As4Li7Nb (No. 15); PET-OMat-S+D3(BJ) (machine-learned potential); incompressibility: 44 GPa
Al6AsP5 (No. 8); GFN1-xTB (tight binding); incompressibility: 54 GPa
anti-K2NiF4-type Ca4OP2, cell parameters taken from Ca4As2O; DFT (PBEsol); incompressibility: 54 GPa
Te (P3121); r2SCAN meta-GGA; incompressibility: 17 GPa; vs observed: bulk modulus = 19 GPa
CaCdS8Zn6 (No. 111); SevenNet-0 (machine-learned potential); incompressibility: 63 GPa
ordered ZrTa0.5Nb0.5N2 (No. 25); SevenNet-0 (machine-learned potential); incompressibility: 303 GPa
CoGePtSi (No. 4); PET-OMat-S (machine-learned potential); incompressibility: 162 GPa
CN2Nb2Ti (No. 156); SevenNet-l3i5 (machine-learned potential); incompressibility: 264 GPa